Calculated properties

According to HSE, the (100) surface of Fr4TlBr5 [I4] (11.3 Å film) has a computed electronic band gap of 4.74 eV.
According to r²SCAN, a strontium dopant on a niobium site (Sr_Nb) in A15 Nb₃Pt [#223] (1/24 substitution) has a density of electronic states g(E) within roughly 0.4 eV on either side of the Fermi level of 0.921 states/eV per atom.
According to BEEF-vdW, RhPt₂Cu₈ [#12] has a computed electronic band gap of 0.00 eV.
At the r²SCAN level, a (101)-oriented surface of Hf₄CuGa [#124] (t_film = 8.1 Å) shows an average nearest-neighbor distance ⟨dNN⟩ of 2.690 Å, a film thickness t from the outermost nuclear positions of 6.578 Å and a min. internuclear distance of 2.492 Å.
At the HSE level, a slab cut parallel to the (101̄0) plane of Sc₃Ru₂NiSn₃ (slab thickness of about 13 Å, surface indexed in the ordered cell) shows an electron work function of 3.98 eV.
According to LDA, the (0001) surface of Pd3Ni [P63/mmc] (8.8 Å film) has a density of electronic states g(E) within roughly 0.2 eV on either side of the Fermi level of 2.107 states/eV per atom, an electron spin polarization in an energy window around EF of -61.31 % and a largest on-site spin moment of 0.898 μ_B.
At the RS-DDH level, LaSbO2Te [I4mm] shows a computed electronic band gap of 1.24 eV.
At the GGA-PBEsol level, BaSrAl₂Nb₂O₁₀ [#5] shows a computed electronic band gap of 3.21 eV.
At the r2SCAN+SOC level, a (001)-oriented surface of Nb₂Sn [#139] (t_film = 18.1 Å) shows a density of electronic states g(E) within roughly 0.2 eV on either side of the Fermi level of 0.800 states/eV per atom.
According to r2SCAN-L, an atomically thin sheet of SbSe₂ [#166] (layer count 2) (remark: doubtful: the result may have an error that comes from the set-up or the analysis) has an electron work function of 5.32 eV.
At the LDA level, the neutral hydrogen interstitial (Hᵢ) in Y₃AgIn₅ [#157] (supercell size: 27 atoms, reference: pure elements) (remark: doubtful: it includes the strain energy of another functional's geometry) shows a formation enthalpy of -0.39 eV.
According to r2SCAN+SOC, a (001)-oriented surface of La₄YSe₅ [#87] (t_film = 9.0 Å) (remark: doubtful: it includes the strain energy of another functional's geometry) has an E_surf of 0.53 J m-2.
According to r²SCAN, a neutral silicon vacancy (Vac_Si) (next to 2 Si, 2 Ti, 4 V and 3 Zr) in Zr₃Ti₃V₄Si₆ [#38] (supercell of 32 atoms) (remark: doubtful: the average over energy may be far from the value at the Fermi level itself, and can even change the other way) has a density of electronic states g(E) within roughly 0.4 eV on either side of the Fermi level of 0.671 states/eV per atom.
At the SOGGA level, Ta3Ni [Pm-3n] shows a density of electronic states g(E) within roughly 0.4 eV on either side of the Fermi level of 0.984 states/eV per atom.
According to r2SCAN+D3(BJ)-ATM, a selenium dopant on a tellurium site (Se_Te) (site 5 of 5) in Bi₄STe₅ [#1] (1/15 substitution) has a computed widest DOS gap near the Fermi level EF of 0.810 eV and a computed energy separation between the highest filled and lowest empty states of 0.810 eV.
According to GGA-PBEsol, Mg substituting for Au in B11 TiAu [P4/nmm] (1 in 16) has a density of electronic states g(E) within roughly 0.4 eV on either side of the Fermi level of 0.596 states/eV per atom.
According to HSE12s, CdHgZn₃Te₅ [#8] has a computed minimum direct energy gap of 1.525 eV and a harmonic mean of the directional hole effective masses of 0.236 m_0.
At the HISS level, a (010)-oriented surface of Cs₂SrZn₂S₄ [#12] (t_film = 8.1 Å) shows a computed minimum direct energy gap of 2.900 eV.
According to HSE03, a slab cut parallel to the (110) plane of Pd₂AuZn (approximately 9 Å thick, with Ag on the outermost Au sites) has a density of electronic states g(E) within roughly 0.2 eV on either side of the Fermi level of 0.209 states/eV per atom.
According to HISS, a mercury dopant on an aluminum site (Hg_Al) in SrTiPt₂Al [#119] (1/5 substitution) has a density of electronic states g(E) within roughly 0.4 eV on either side of the Fermi level of 0.624 states/eV per atom.
At the GGA-PBEsol level, a sulfur dopant on an oxygen site (S_O) (site 3 of 4) in hexagonal yttrium indium oxide [#185] (1/18 substitution) shows a computed widest DOS gap near the Fermi level EF of 1.772 eV and a computed energy separation between the highest filled and lowest empty states of 1.772 eV. In the lab, undoped YInO3 (P63cm) shows a band gap of 3.8 eV (powder, diffuse reflectance edge).
At the GGA-PBEsol level, a (010)-oriented surface of Pb₅S₂SeTe₂ [#12] (t_film = 6.5 Å) shows an E_surf of 0.54 J m-2.
According to r²SCAN, a neutral antimony vacancy (V_Sb) in Rb₄Au₂SbBi [#38] (supercell of 32 atoms) has a largest on-site spin moment of 0.044 μ_B.
At the r²SCAN level, a (010)-oriented surface of Ga₂Al₃P₃Sb₂ [#44] (t_film = 10.1 Å) shows an E_surf of 0.86 J m-2.
According to HSE, a (110)-oriented surface of MnAu₂Sn₆ [#71] (t_film = 11.1 Å) (remark: doubtful: it includes the strain energy of another functional's geometry) has an E_surf of 0.48 J m-2.
According to LDA, GeScBiTe4 [I-4m2] has a volume of 30.1 A^3/atom.
According to GGA-PBEsol, a (112̄0)-oriented surface of CuGeAsSe [#160] (t_film = 7.9 Å) has an E_surf of 0.56 J m-2.
According to optPBE-vdW, a silicon dopant on an aluminum site (Si_Al) in Sc₂VAlO₆ [#146] (1/4 substitution) (remark: doubtful: it includes the strain energy of another functional's geometry) has a ΔE_sub of 1.97 eV.
According to r²SCAN, the (10-10) surface of SrCu3Si2 [P63/mmc] (3.5 Å film) has an electron work function of 3.53 eV.
At the BEEF-vdW level, Nb₄B₂SnGe [#187] shows a density of electronic states g(E) within roughly 0.2 eV on either side of the Fermi level of 0.509 states/eV per atom.
At the GGA-PBEsol level, a (100)-oriented surface of HfTi₂N₂ [#71] (t_film = 6.2 Å) shows a density of electronic states g(E) within roughly 0.2 eV on either side of the Fermi level of 0.750 states/eV per atom.
According to PET-MAD-S 1.6+D3(BJ) (machine-learned potential), ZnAs2 [P21/c] has an enthalpy of formation of -0.21 eV atom⁻¹. As measured, it has a formation enthalpy of -73.61 kJ/mol (emf of a molten-salt cell).